monoclinic HfO2 in P21/c, biaxially strained by +1.5% in the (001) plane by DFT-PBEsol -> length of lattice vector a 5.154 Å, lattice constant b 5.234 Å, cell parameter along the c axis 5.185 Å, ρ 10.15 g/cm^3, mean distance to the closest neighbouring atom 2.087 Å, minimum first-shell distance around Hf 2.057 Å [observed: HfO2 (P21/c): a = 5.116, b = 5.172, c = 5.295 Å (on the paper's own axes); unstrained HfO2 (monoclinic, P21/c): density 10.3 g/cm³ (powder)]
ordered AgCl0.5Br0.5 in R-3m, biaxially strained by -1.5% in the (0001) plane by DFT-PBE -> length of lattice vector a 3.993 Å, cell parameter along the c axis 20.19 Å, ρ 5.914 g/cm^3, mean distance to the closest neighbouring atom 2.837 Å, minimum first-shell distance around Cl 2.820 Å, longest Cl bond length in the first coordination shell 2.820 Å
CoPd in P-3m1, biaxially strained by -3% in the (0001) plane by DFT-PBE (remark: not the ground state) -> length of lattice vector a 2.608 Å, cell parameter along the c axis 8.721 Å, ρ 10.69 g/cm^3, mean distance to the closest neighbouring atom 2.516 Å, minimum first-shell distance around Pd 2.608 Å, longest Pd bond length in the first coordination shell 2.890 Å
TaYO4 in P-4m2, under an applied pressure of 1.5 GPa by DFT-PBEsol -> length of lattice vector a 3.549 Å, cell parameter along the c axis 5.315 Å, ρ 8.281 g/cm^3, mean distance to the closest neighbouring atom 2.096 Å, minimum first-shell distance around Ta 2.022 Å, longest Ta bond length in the first coordination shell 2.265 Å [observed: TaYO4 (phase not stated) at ambient pressure: density 7.5 g/cm³ (Nb-activated phosphor)]
GeBi2Sb2Te7 in P3m1, biaxially strained by +1% in the (0001) plane by rev-vdW-DF2 -> length of lattice vector a 4.391 Å, cell parameter along the c axis 23.56 Å, ρ 6.871 g/cm^3, mean distance to the closest neighbouring atom 3.065 Å, minimum first-shell distance around Sb 3.042 Å, longest Sb bond length in the first coordination shell 3.209 Å
Ti5CN4 in R-3m, -1% biaxial strain in the (11-20) plane by DFT-PBEsol -> length of lattice vector a 2.968 Å, cell parameter along the c axis 36.25 Å, ρ 5.492 g/cm^3, mean distance to the closest neighbouring atom 2.086 Å, minimum first-shell distance around C 2.094 Å, longest C bond length in the first coordination shell 2.108 Å
AlTh in Cmcm by DFT-r2SCAN -> length of lattice vector a 4.489 Å, lattice constant b 11.46 Å, cell parameter along the c axis 4.183 Å, ρ 7.999 g/cm^3, mean distance to the closest neighbouring atom 2.911 Å, minimum first-shell distance around Th 3.181 Å [observed: a = 4.42 Å (on the paper's own axes), density 8.111 g/cm³ (X-ray density)]
AlGa3PAs3 in R3m, biaxially strained by +2% in the (0001) plane by DFT-PBEsol -> length of lattice vector a 4.046 Å, cell parameter along the c axis 38.52 Å, ρ 4.487 g/cm^3, mean distance to the closest neighbouring atom 2.431 Å, minimum first-shell distance around Ga 2.359 Å, longest Ga bond length in the first coordination shell 2.472 Å
ZnPtSe2 in P-3m1 by DFT-PBE -> length of lattice vector a 4.143 Å, cell parameter along the c axis 5.310 Å, ρ 8.803 g/cm^3, mean distance to the closest neighbouring atom 2.664 Å
Al12NbTaTi2 in Pmmm, [100] axis strained uniaxially by -1% by DFT-r2SCAN -> length of lattice vector a 3.785 Å, lattice constant b 7.676 Å, cell parameter along the c axis 8.576 Å, ρ 4.621 g/cm^3, mean distance to the closest neighbouring atom 2.694 Å, minimum first-shell distance around Al 2.692 Å
VZrHfN3 in P3m1 by DFT-r2SCAN (remark: doubtful) -> length of lattice vector a 3.155 Å, cell parameter along the c axis 7.512 Å, ρ 9.297 g/cm^3, mean distance to the closest neighbouring atom 2.180 Å, minimum first-shell distance around Zr 2.228 Å, longest Zr bond length in the first coordination shell 2.309 Å
Ruddlesden-Popper SnBa2O4, biaxially strained by -1.5% in the (001) plane by DFT-PBEsol -> length of lattice vector a 4.101 Å, cell parameter along the c axis 13.41 Å, ρ 6.734 g/cm^3, mean distance to the closest neighbouring atom 2.233 Å, minimum first-shell distance around O 2.050 Å, longest O bond length in the first coordination shell 2.090 Å [observed: SnBa2O4 (I4/mmm): density 6.4 g/cm³ (nanostructure, experimental, nanocrystalline powder, hydrostatic in toluene); unstrained SnBa2O4 (I4/mmm): a = 4.146, c = 13.29 Å (powder X-ray diffraction)]
Al2Ga3As4Sb in R3m, biaxially strained by +1.6% in the (0001) plane by DFT-PBEsol -> length of lattice vector a 4.140 Å, cell parameter along the c axis 49.57 Å, ρ 4.636 g/cm^3, mean distance to the closest neighbouring atom 2.477 Å, minimum first-shell distance around Al 2.469 Å, longest Al bond length in the first coordination shell 2.663 Å
Nb5ZrN6 in R32, under an applied pressure of 1.5 GPa by DFT-PBEsol -> length of lattice vector a 5.167 Å, cell parameter along the c axis 16.46 Å, ρ 8.371 g/cm^3, mean distance to the closest neighbouring atom 2.180 Å, minimum first-shell distance around Nb 2.167 Å, longest Nb bond length in the first coordination shell 2.207 Å
InAlPAs in P3m1, -0.8% biaxial strain in the (0001) plane by DFT-PBE -> length of lattice vector a 4.075 Å, cell parameter along the c axis 6.834 Å, ρ 4.184 g/cm^3, mean distance to the closest neighbouring atom 2.492 Å, minimum first-shell distance around P 2.455 Å, longest P bond length in the first coordination shell 2.582 Å
RuPdSi in P-62m, biaxially strained by +1% in the (0001) plane by DFT-PBEsol -> length of lattice vector a 6.296 Å, cell parameter along the c axis 3.614 Å, ρ 9.459 g/cm^3, mean distance to the closest neighbouring atom 2.420 Å, minimum first-shell distance around Ru 2.367 Å, longest Ru bond length in the first coordination shell 2.434 Å
SnCuO2 in P4mm, biaxially strained by +1% in the (001) plane by rev-vdW-DF2 -> length of lattice vector a 3.866 Å, cell parameter along the c axis 4.261 Å, ρ 5.587 g/cm^3, mean distance to the closest neighbouring atom 2.038 Å, minimum first-shell distance around Cu 1.962 Å, longest Cu bond length in the first coordination shell 1.962 Å
TaNb2TiC4 in P2/m by DFT-r2SCAN -> length of lattice vector a 5.435 Å, lattice constant b 3.143 Å, cell parameter along the c axis 5.445 Å, ρ 8.754 g/cm^3, mean distance to the closest neighbouring atom 2.210 Å, β angle of the conventional unit cell 109.4 deg
K3Na3CoO4 in P63mc by PBE+U -> length of lattice vector a 8.425 Å, cell parameter along the c axis 6.027 Å
KHAs2O6 in P21/c, biaxially strained by +3.6% in the (100) plane by DFT-PBE -> length of lattice vector a 6.082 Å, lattice constant b 10.18 Å, cell parameter along the c axis 9.693 Å, ρ 3.185 g/cm^3, mean distance to the closest neighbouring atom 1.706 Å, minimum first-shell distance around O 1.013 Å
Sn2Fe3Mn3N2 in P-4m2 by DFT-PBE -> length of lattice vector a 3.909 Å, cell parameter along the c axis 7.844 Å, ρ 8.280 g/cm^3, mean distance to the closest neighbouring atom 2.116 Å, minimum first-shell distance around Fe 1.955 Å, longest Fe bond length in the first coordination shell 1.956 Å
PtRu2 in C2/m by DFT-r2SCAN -> length of lattice vector a 9.995 Å, lattice constant b 2.729 Å, cell parameter along the c axis 6.421 Å, ρ 15.54 g/cm^3, mean distance to the closest neighbouring atom 2.627 Å, β angle of the conventional unit cell 104.2 deg
Ta2O5 in I4/mmm by DFT-PBEsol -> length of lattice vector a 5.229 Å, cell parameter along the c axis 9.548 Å, ρ 5.621 g/cm^3, mean distance to the closest neighbouring atom 1.901 Å [observed: Ta2O5 (rhombic): density 8.2 g/cm³]
ordered Sn0.25Si0.25Ge0.5 in P3m1, under an applied pressure of 1.5 GPa by DFT-PBE -> length of lattice vector a 4.117 Å, cell parameter along the c axis 6.835 Å, ρ 4.834 g/cm^3, mean distance to the closest neighbouring atom 2.475 Å, minimum first-shell distance around Sn 2.588 Å, longest Sn bond length in the first coordination shell 2.666 Å
BiSbSeTe2 in Cm by DFT-PBEsol -> length of lattice vector a 20.08 Å, lattice constant b 4.236 Å, cell parameter along the c axis 7.314 Å, ρ 7.148 g/cm^3, mean distance to the closest neighbouring atom 2.963 Å, β angle of the conventional unit cell 96.78 deg
Hf5N5O2 in C2/m, biaxially strained by -1.6% in the (001) plane by DFT-PBE -> length of lattice vector a 10.24 Å, lattice constant b 3.019 Å, cell parameter along the c axis 9.221 Å, ρ 12.01 g/cm^3, mean distance to the closest neighbouring atom 2.157 Å, minimum first-shell distance around Hf 2.119 Å
ordered Ta0.25Nb0.75P in C2, [100] axis strained uniaxially by -2% by DFT-PBEsol -> length of lattice vector a 4.598 Å, lattice constant b 11.40 Å, cell parameter along the c axis 4.688 Å, ρ 7.886 g/cm^3, mean distance to the closest neighbouring atom 2.488 Å, minimum first-shell distance around P 2.487 Å
ordered In0.4Ga0.6As in R3m, biaxially strained by +3% in the (0001) plane by DFT-PBEsol -> length of lattice vector a 4.249 Å, cell parameter along the c axis 49.90 Å, ρ 5.194 g/cm^3, mean distance to the closest neighbouring atom 2.507 Å, minimum first-shell distance around In 2.617 Å, longest In bond length in the first coordination shell 2.639 Å
Co5CuS8 in F-43m, biaxially strained by +0.5% in the (111) plane by DFT-PBEsol -> length of lattice vector a 9.247 Å, ρ 5.164 g/cm^3, mean distance to the closest neighbouring atom 2.172 Å, minimum first-shell distance around Cu 2.200 Å, longest Cu bond length in the first coordination shell 2.203 Å, strain perpendicular to the (111) plane -0.548 %
AgAlSeTe in Cc, -3.6% biaxial strain in the (001) plane by DFT-PBE -> length of lattice vector a 8.478 Å, lattice constant b 8.483 Å, cell parameter along the c axis 7.344 Å, ρ 5.155 g/cm^3, mean distance to the closest neighbouring atom 2.534 Å, minimum first-shell distance around Ag 2.648 Å
CuO in P42/mmc, -1.5% biaxial strain in the (001) plane by DFT-PBE -> length of lattice vector a 2.901 Å, cell parameter along the c axis 5.215 Å, ρ 6.018 g/cm^3, mean distance to the closest neighbouring atom 1.950 Å, minimum first-shell distance around Cu 1.950 Å, longest Cu bond length in the first coordination shell 1.950 Å [observed: unstrained CuO (C2/c): density 6.45 g/cm³ (298 K)]
SnCu4CoSm in Pnma by DFT-PBE -> length of lattice vector a 8.395 Å, lattice constant b 4.950 Å, cell parameter along the c axis 10.56 Å